When a neutral P vacancy (VP) (next to 1 Al and 3 Ga) in ordered Ga$_{0.5}$Al$_{0.5}$P (space group P3m1) (36-atom supercell) is calculated with DFT-r2SCAN, the average outward breathing displacement of the defect's nearest neighbours is -0.155 Å and the max. displacement of host atoms is 0.195 Å.

When ordered AlP$_{0.5}$Sb$_{0.5}$ (space group C2) is calculated with PET-MAD-S 1.6 (machine-learned potential), the bulk elastic modulus is 63 GPa.

When the (11$\bar{2}$0) PbSnSTe surface (space group R3m) (film 6.5 angstroms in thickness) is calculated with DFT-HSE06, the calculated lowest direct bandgap is 0.840 eV.

We ran DFT (LDA) on an ultrathin sheet of IrRh$_3$As$_4$I$_4$ (remark: doubtful: it includes the strain energy of another functional's geometry) and found that its E$_{mix}$ (reference: RhAsI and IrAsI sheets of the same type) is -3.714 meV atom⁻¹.

We ran SevenNet-0 (machine-learned potential) on the (010) VRuO$_4$ surface (space group P2$_1$/c) (film 9.5 angstroms in thickness) and found that its surface formation energy is 0.97 J/m^2.

We ran HSEsol on the (11$\bar{2}$0) 2H-CuGaO$_2$ surface (space group P6$_3$/mmc) (film 5.9 angstroms in thickness) and found that its VBM depth below vacuum is 5.85 eV.

When Zn-site In (InZn) in ordered Mg$_{0.6}$Zn$_{0.4}$O (space group Immm) (1-in-10 replacement) is calculated with PBEsol+D3 (remark: doubtful: it includes the strain energy of another functional's geometry), the energy of substitution is 1.98 eV.

When ordered NaCl$_{0.6}$Br$_{0.4}$ (space group C2/m) is calculated with HSE06@PBE, the calculated electronic band gap is 5.77 eV.

We ran PBE+D3(BJ) on Se-site Br (BrSe) in HfSn$_2$S$_5$Se (space group P3m1) (1-in-4 replacement) and found that its a is 3.675 Å, its c-axis lattice parameter is 17.66 Å, its average distance from the dopant site to its 3 nearest neighbors is 2.860 Å and its relative variation of the volume per atom is 0.679 %.

When Ge (space group P4$_3$2$_1$2) is calculated with DFT-PBE, the average volume per atom is 21.6 Å³ per atom. When Ge (P43212) is measured, the volume is 20.45 Å³/atom (diffraction).

When a neutral Pd vacancy (VPd) in Pd$_3$Bi$_2$S$_2$ (space group R$\bar{3}$m) (28-atom supercell) is calculated with DFT-PBEsol, the DOS within ~0.4 eV of E$_F$ is 0.413 states/eV per atom.

We ran DFT (LDA) on a (10$\bar{1}$0)-oriented film of ZrN (around 8 Å in thickness) and found that its work function Φ is 3.62 eV.

We ran DFT-PBE on Sn6Ge3PbSi2 (space group C2) and found that its smallest interatomic separation is 2.639 Å.

When the (100) YCu$_2$Ge$_2$ surface (space group I4/mmm) (film 4.0 angstroms in thickness) is calculated with DFT-PBE, the calculated electronic band gap is 0.00 eV.

When W$_2$MoGeSi$_5$ (space group Fmm2) is calculated with PET-MAD-S 1.6 (machine-learned potential), the bulk elastic modulus is 192 GPa.

When the (100) ordered Ge$_{0.5}$Si$_{0.5}$O$_2$ surface (space group Pmn2$_1$) (film 7.0 angstroms in thickness) is calculated with HSE06@PBE, the VBM depth below vacuum is 8.35 eV.

We ran RPBE on the (001) ordered Sn$_{0.5}$Ge$_{0.5}$ surface (space group Pmma) (slab thickness 6.3 Å, H-passivated) and found that its VBM depth below vacuum is 4.89 eV.

When the (100) surface of BSbO4 (space group I-4) (12.0 Å film) is calculated with DFT-r2SCAN, the mean nearest-neighbour distance is 1.521 Å, the vertical distance between the film's topmost and bottommost nuclei is 10.78 Å and the smallest interatomic separation is 1.350 Å.

We ran DFT-r2SCAN on the neutral Li interstitial (Li$_\text{i}$) in ordered Al$_{0.25}$In$_{0.75}$P (space group P$\bar{4}$3m) (32-atom supercell) and found that its calculated largest E$_g$ near the Fermi energy is 1.700 eV and its calculated HOMO-LUMO energy gap ΔE$_{HL}$ is 0.000 eV. In experiments on Al0.25In0.75P (alloy, P63mc), the band gap is 2.05 eV (nanostructure, 300 K, cathodoluminescence).

When the (0001) corundum-type In$_2$O$_3$ surface (space group R$\bar{3}$c) (film 7.3 angstroms in thickness) is calculated with DFT-PBEsol, the VBM depth below vacuum is 6.74 eV. In experiments on In2O3 (Ia-3), the ionisation energy is 8.15 eV.

We ran DFT-PBE on the (10-10) surface of BiPd (space group P63/mmc) (11.1 Å film) and found that its calculated electronic band gap is 0.00 eV. Experiment gives bulk BiPd (orthorhombic, Cmc21) a band gap of 0 eV (a metal, no gap).

When CdTa$_2$O$_6$ (space group C2/m) is calculated with DFT-PBEsol, the calculated electronic band gap is 3.67 eV.

We ran DFT-r2SCAN on a neutral W vacancy (VW) in a sheet of NbWS$_2$Se$_2$ (36-atom supercell, elemental reference states) (remark: doubtful: it includes the strain energy of another functional's geometry) and found that its formation energy E$_f$ is 5.03 eV.

When Sb substituting for Si (12-fold site) in C49 TiSi2 (space group Cmcm) (25% Sb) is calculated with LDA (VWN), the DOS within ~0.4 eV of E$_F$ is 0.557 states/eV per atom.